Simulation summary

| formula | symmetry | system | theory | volume per atom [Å^3/atom] | expt. |
|---|---|---|---|---|---|
| Br4Cl2Rb2V | I4/mmm, #139 | spins parallel | LDA | 26.9 | - |
| AlGa2Ni3 | P4/mmm, #123 | at 2.5 GPa | r²SCAN | 11.7 | - |
| C12H12N2Te2 | P-1, #2 | at 2 GPa | r2SCAN+D3(BJ)-ATM+SOC | 10.1 | C12H12N2Te2 (P-1) at ambient pressure: volume = 11.63 Å³/atom (93 K, diffraction) |
| BiCuInNi3 | P-6m2, #187 | - | r²SCAN | 14.8 | - |
| Al6CaEu2Ge6 | P-31m, #162 | - | MACE-MPA-0 (machine-learned potential) | 22.2 | - |
| HgMg3Se2Te2 | Amm2, #38 | - | GGA-PBEsol | 30.1 | - |
| Ni | Fm-3m, #225 | +1% biaxial strain in the (110) plane | LDA | 10.2 | unstrained Ni (Fm-3m): volume = 10.94 Å³/atom (diffraction) |
| HfGe2 | Cmcm | -1% uniaxial strain along [001] | GGA-PBEsol | 17.3 | unstrained HfGe2 (Cmcm): volume = 18.03 Å³/atom (diffraction) |